Computed values

## Be4TeO3 (P-43m)
WC results
average DOS within approximately ±0.4 eV of the Fermi level: 0.143 states/eV per atom

## Si4CGe3 (Amm2)
GFN1-xTB (tight binding) results
average volume per atom: 20 Å³ per atom

## TaNb2IrNi2 (I4/mmm)
SOGGA results
heat of formation: -0.3 eV atom⁻¹

## LaZnSi (P63/mmc)
MACE-MPA-0 (machine-learned potential) results
lowest zone-center optical phonon frequency (negative if imaginary): 84.26 1/cm

## InGaAs2 (Pmc21)
LDA results
average volume per atom: 25 Å³ per atom

## NbGa3 (I4/mmm), under uniaxial strain of -0.8% in the [001] direction
PET-OMat-S (machine-learned potential) results
remark: without LO-TO splitting
ω_max(Γ): 236 1/cm

## In2GeCl2Br2 (Immm)
r2SCAN+rVV10 results
electron effective mass m*: 0.48 m_0

## CsKPdCl4 (Pmmm), under biaxial strain of -1.5% in the (001) plane
B3PW91 results
theoretical direct gap Eg,dir: 3.506 eV

## YScAl2N4 (P2/m), under biaxial strain of +3.6% in the (001) plane
r²SCAN results
average volume per atom: 11 Å³ per atom

## ZrNbN2 (Pmmn)
r²SCAN results
ρ_calc: 7.738 g/cm³
average distance from each atom to its closest neighbor: 2.226 Å
unit-cell parameter a: 3.175 Å
unit-cell edge length b: 4.512 Å
cell parameter along the c axis: 6.356 Å
mean distance between the niobium site and the 6 closest atoms: 2.245 Å

## MoPt2 (Immm)
r2SCAN+SOC results
average volume per atom: 15 Å³ per atom
measured: volume = 15.06 Å³/atom (diffraction)

## Li2Al (Cmmm)
r²SCAN results
remark: without LO-TO splitting
ω_max(Γ): 388 1/cm

## Fe2InGe (Fm-3m)
SevenNet-0 (machine-learned potential) results
remark: not the ground state; without LO-TO splitting
ω_max(Γ): 171 1/cm

## Ta2VN3 (P-62c)
HSE06 results
average volume per atom: 11 Å³ per atom

## Ta4NbBi (Amm2)
r²SCAN results
average distance from Ta to its 8 nearest neighbors: 2.909 Å

## TiIrCoAl (F-43m), at 12 GPa
HSE06 results
remark: without LO-TO splitting
ω_max(Γ): 355 1/cm

## ZrTaAlC (P63mc), on the lattice of TiTaAlC
r²SCAN results
phonon resistivity ρph perpendicular to c at T = 300 K: 12.53 μΩ-cm
phonon-limited electrical resistivity ρc at 300 K: 15.73 μΩ-cm
electron-phonon coupling strength λ: 0.232
electron mean free path λ (300 K): 13.40 nm

## MgHg3Te4 (P-43m)
PET-OMAD-S (machine-learned potential) results
average volume per atom: 34 Å³ per atom

## TaMo8 (I4/mmm), [001], [100] shear strain component = +1.5%
v2-sregTM results
theoretical band-gap energy: 0.0 eV

## Hf2AlSi2 (Immm), under biaxial strain of -0.8% in the (010) plane
r²SCAN results
lowest zone-center optical phonon frequency (negative if imaginary): 93.62 1/cm

## Be2CdZn2Se5 (R3m)
PBEsol results
average volume per atom: 21 Å³ per atom

## SrAuAs (P-6m2), on the lattice of SrAuP
HISS results
average DOS within approximately ±0.2 eV of the Fermi level: 0.120 states/eV per atom

## ZrAuZn2 (Fm-3m)
MACE-MPA-0 (machine-learned potential) results
polycrystalline longitudinal sound velocity: 4.291 km/s
polycrystalline shear wave velocity: 2.225 km/s
Debye characteristic temperature from elastic data: 289.0 K

## CaAg3Zn2 (Cmmm)
PET-OMAD-S (machine-learned potential) results
lowest zone-center optical phonon frequency (negative if imaginary): 59.25 1/cm